First-principles data

DFT-r2SCAN gives monoclinic Rb$_{13}$K$_4$CuC$_{18}$O$_{18}$N$_{18}$ (space group C2) a formation energy of -1.1 eV atom⁻¹.

DFT-r2SCAN predicts that orthorhombic W$_3$Ga (space group Pmna) has a magnetization M of 0.0 Bohr magnetons per atom.

DFT-r2SCAN gives orthorhombic CaIr$_2$Si$_2$ (space group Pnma) a crystal density of 8.78 g/cm^3, an E$_{hull}$ (compound itself excluded from the hull) of 164 meV/atom, an energy of cohesion of 5.99 eV atom⁻¹ and a DOS at the Fermi level of 0.44 per eV per atom.

DFT-PBEsol gives NaV2O5 (space group P21/m) an atomic volume of 16 Å³/atom. Experimentally, NaV2O5 (Pmmn) has a volume of 12.12 Å³/atom (diffraction).

DFT-r2SCAN predicts that K2Pd5AlAs2 (space group I4/mmm) has an atomic volume of 20 Å³/atom.

PBE0 predicts that triclinic Y$_5$AlSi$_6$O$_{21}$ (space group P1) has an atomic volume of 12 Å³/atom.

r2SCAN+rVV10 gives hexagonal La$_2$O$_3$ (space group P$\bar{3}$m1) a crystal density of 6.66 g/cm^3, an E$_{hull}$ (compound itself excluded from the hull) of -452 meV/atom and an energy of cohesion of 7.12 eV atom⁻¹. As measured, it has a density of 6.58 g/cm³ and a cohesive energy of 7.052 eV per atom (heats of formation).

DFT-HSE06 gives orthorhombic LuAlO$_3$ a computed direct band gap of 7.74 eV, a crystal density of 8.36 g/cm^3 and an E$_{hull}$ (compound itself excluded from the hull) of 15 meV/atom. In the lab, LuAlO3 (Pnma) shows a density of 8.4 g/cm³ (298 K, Ce-activated).

r2SCAN+rVV10 predicts that rhombohedral Lu$_2$Mg$_2$Si$_2$Te (space group R$\bar{3}$m) has a formation energy of -0.7 eV atom⁻¹.

DFT-r2SCAN gives monoclinic HgGeSiO$_5$ (space group C2/c) a magnetization M of 0.0 Bohr magnetons per atom.

DFT-r2SCAN predicts that rhombohedral YNb$_3$O$_6$ (space group R$\bar{3}$c) has a formation energy of -3.0 eV atom⁻¹.

r2SCAN+rVV10 gives trigonal Ca$_2$CdO$_3$ (space group P$\bar{3}$m1) a B$_0$ of 130 GPa.

DFT-r2SCAN predicts that orthorhombic Hf$_2$Ni$_3$Si$_4$ (space group Cmce) has an atomic volume of 13 Å³/atom.

DFT-HSE06 predicts that monoclinic Cs$_2$NdTbTe$_4$ (space group P2/c) (remark: 4f levels left out) has a computed bandgap of 1.9 eV.

DFT-r2SCAN predicts that orthorhombic W$_5$Al$_2$B$_4$ (space group Immm) has a formation energy of -0.3 eV atom⁻¹.

r2SCAN+rVV10 gives Zn3MoO6 (space group P-421m) a B$_0$ of 132 GPa.

DFT-r2SCAN gives the (4 0 $\bar{1}$) facet of monoclinic Sc$_2$Zr$_3$CoNi$_4$Sn$_5$ (space group C2) a surface energy γ of 1.8 J/m^2.

DFT-r2SCAN gives hexagonal Ti$_4$Au$_5$C$_3$ (space group P6$_3$/mmc) an atomic volume of 14 Å³/atom.

DFT-r2SCAN gives rhombohedral CuVMo$_3$S$_8$ (space group R3m) a formation energy of -0.9 eV atom⁻¹.

DFT-r2SCAN gives the (11$\bar{2}$0) facet of hexagonal BaF$_2$ (space group P$\bar{6}$2m) a surface energy γ of 0.5 J/m^2. Experimentally, BaF2 (phase not stated) has a surface energy of 0.28 J/m² (78 K).

r2SCAN+rVV10 gives a neutral Te vacancy in InIr3Te2S3 (space group P212121) (Te-rich) a ΔE$_f$ of 3.5 eV.

DFT (LDA) predicts that tetragonal TaSiAs (space group P4/nmm) has a crystal density of 10.14 g/cm^3, an E$_{hull}$ (compound itself excluded from the hull) of -43 meV/atom and a DOS at the Fermi level of 0.24 per eV per atom.

DFT-PBEsol gives rhombohedral KScO$_2$ (space group R$\bar{3}$m) a formation energy of -2.8 eV atom⁻¹.

r2SCAN, against HSE06's band edges gives a H interstitial (H$_{i}$) in rhombohedral Al$_6$Ge$_5$ (space group R$\bar{3}$c) a donor ionization energy of 0.22 eV, a deepest defect energy level (above the VBM or below the CBM, whichever is closer) of 0.22 eV, an energy of the defect's acceptor level (E$_{VBM}$ = 0) of 0.61 eV and a formation energy of H_i⁺ at the VBM of 0.97 eV.